formula  symmetry  system  method  remark  result  experiment
tetragonal AgPtAu6  I4/mmm  (110)-plane biaxial strain: +2.25%  DFT-r2SCAN  -  out-of-plane strain ε_⊥ for the (110) orientation -3.089 %  -
orthorhombic Li2AgP  Cmcm  -  DFT-r2SCAN  doubtful: the gap is so narrow that the bands may be inverted  CBM effective mass 0.19 m_0  -
TiCl2  Fmm2  -  rVV10  -  average volume per atom 19.7 A^3/atom  -
triclinic C12H16Cl2AuN4O2  P-1  pressurized to 8 GPa  HSE06+D3(BJ)  doubtful: the average over energy may be far from the value at the Fermi level itself, and can even change the other way  D(E) averaged from about 0.4 eV below to about 0.4 eV above E_F 0.058 states/eV per atom  -
FeAg3  Pm-3m  -  PET-OMat-S (machine-learned potential)  not the ground state  wavenumber of the lowest-lying optical phonon at the Brillouin zone centre (negative if imaginary) 99.37 1/cm  -
triclinic Hg3GeO4  P1  (100)-plane biaxial strain: +1.5%  DFT (LDA)  -  CBM effective mass 0.62 m_0  -
orthorhombic FrKMnF5  Pmmm  -  DFT-HSE06  -  mass density 4.174 g/cm3; mean nearest-neighbour distance 2.189 angstrom; lattice parameter a 4.194 angstrom; unit-cell edge length b 5.827 angstrom; unit-cell edge length c 6.708 angstrom; ⟨d⟩ from the K site to its 10 NNs 2.933 angstrom  -
trigonal Bi2Se3  P31c  (10-10)-plane biaxial strain: +1%  revM06  -  theoretical minimum direct band gap 2.614 eV  unstrained Bi2Se3 (rhombohedral, R-3m): band gap 0.3 eV (single crystal)
monoclinic HfZrTiNi4As3P  Pm  (001)-plane biaxial strain: +2%  r²SCAN-L  doubtful: the average over energy may be far from the value at the Fermi level itself, and can even change the other way  D(E) averaged from about 0.4 eV below to about 0.4 eV above E_F 0.415 states/eV per atom  -
orthorhombic HfZrNi2Au  Cmmm  (001)-plane biaxial strain: +2%  DFT-PBEsol  -  average volume per atom 15.9 A^3/atom  -
trigonal SnMo2S3Se3  P3m1  -  SCAN  doubtful: it includes the strain energy of another functional's geometry  formation energy from the elements -0.47 eV atom⁻¹  -
hexagonal LuAuSi  P-6m2  uniaxial [0001] strain of +2.25%  DFT-r2SCAN  -  D(E) averaged from about 0.2 eV below to about 0.2 eV above E_F 0.313 states/eV per atom  -
cubic CuRh2Te4  Fd-3m  -  DFT (LDA)  -  D(E) averaged from about 0.4 eV below to about 0.4 eV above E_F 0.398 states/eV per atom  -
V12Cr2SiGe  Fm-3  -  PET-OMat-S (machine-learned potential)  without LO-TO splitting  ω_max(Γ) 348 1/cm  -
tetragonal AgInGa5  P4/mmm  (110)-plane biaxial strain: +1.2%  HSEsol+SOC  doubtful  strain energy 0.001 meV per atom  -
orthorhombic HfNb2P  Cmcm  pressurized to 20 GPa  DFT-HSE06  -  theoretical band-gap energy 0.00 eV  -
orthorhombic V2Fe3Pt3  Pmmm  -  MACE-MPA-0 (machine-learned potential)  -  formation energy from the elements -0.36 eV atom⁻¹  -
triclinic C7H10N2O2  P-1  -  r²SCAN+D3(BJ)  -  theoretical minimum direct band gap 4.843 eV  -
Co2Sn  P63/mmc  on the lattice of Co2Ge  DFT (LDA)  -  net magnetic moment μ 0.00 μB/atom  unstrained Co2Sn (P63/mmc): saturation moment per atom 0.2667 μB (polycrystal, 10 K, magnetometry)
hexagonal Mn2Ge  P-62m  -  DFT-PBEsol  -  net magnetic moment μ 1.85 μB/atom  -
monoclinic SnSbSe2  P2_1/m  (001)-plane biaxial strain: -1%  DFT-r2SCAN  -  D(E) averaged from about 0.2 eV below to about 0.2 eV above E_F 0.180 states/eV per atom; strain energy 1.087 meV per atom; mean in-plane stress (negative in compression) -0.593 GPa  -
trigonal ordered SnReS1.5Te2.5  P3m1  -  r²SCAN+rVV10  -  formation energy from the elements 0.02 eV atom⁻¹  -
AuCuIn2Sb4  P3m1  -  BEEF-vdW  doubtful  D(E) averaged from about 0.2 eV below to about 0.2 eV above E_F 0.484 states/eV per atom  -
monoclinic CoNiCu3  Cm  -  MACE-MPA-0 (machine-learned potential)  -  average volume per atom 11.6 A^3/atom  -
monoclinic LuIBr  P2_1/m  -  HSE06+D3(BJ)  -  average volume per atom 29.2 A^3/atom  -
Ga4TeSe3  Cm  +2.4% uniaxial strain along [010], other dimensions held  PET-OMat-S+D3(BJ) (machine-learned potential)  -  strain energy 3.854 meV per atom; uniaxial stress (tension positive) 1.914 GPa  -
tetragonal Y2Co5P2  P4/mmm  -  DFT-r2SCAN  doubtful  D(E) averaged from about 0.2 eV below to about 0.2 eV above E_F 0.392 states/eV per atom  -
rhombohedral CrNbO3  R-3  -  DFT-PBEsol  -  optical reflectance for 589 nm light 45.26 %; n(589 nm) 2.797; extinction coefficient κ (λ = 589 nm) 2.454; n(193 nm) 2.059; extinction coefficient κ (λ = 193 nm) 1.238  -
trigonal Fe2Pt7  P-31m  -  EAM (force field)  -  VRH shear modulus G 71.58 GPa; E_VRH 197.2 GPa; elastic stiffness coefficient c11 386.7 GPa; elastic stiffness coefficient c12 227.1 GPa; elastic stiffness coefficient c13 199.3 GPa; elastic stiffness coefficient c33 385.1 GPa  -
Na2Hg2GeSn  P-6m2  -  SevenNet-l3i5 (machine-learned potential)  doubtful: it relaxed to a cell whose proportions differ from the given one's by over 8%  average volume per atom 24.3 A^3/atom  -
Ta2Nb5  I4/mmm  -2% biaxial strain in the (001) plane  DFT-r2SCAN  -  lattice parameter a 3.235 angstrom; unit-cell edge length c 23.66 angstrom; mass density 11.09 g/cm3; mean nearest-neighbour distance 2.838 angstrom; minimum distance from Nb to its nearest neighbors 2.833 angstrom; distance from niobium to the furthest atom in its first coordination sphere 2.846 angstrom  -
orthorhombic ordered CuSn0.5Si0.5P2  Aem2  -  DFT-PBEsol  -  D(E) averaged from about 0.4 eV below to about 0.4 eV above E_F 0.392 states/eV per atom; ΔE relative to the I-4 configuration 19.55 meV per atom  -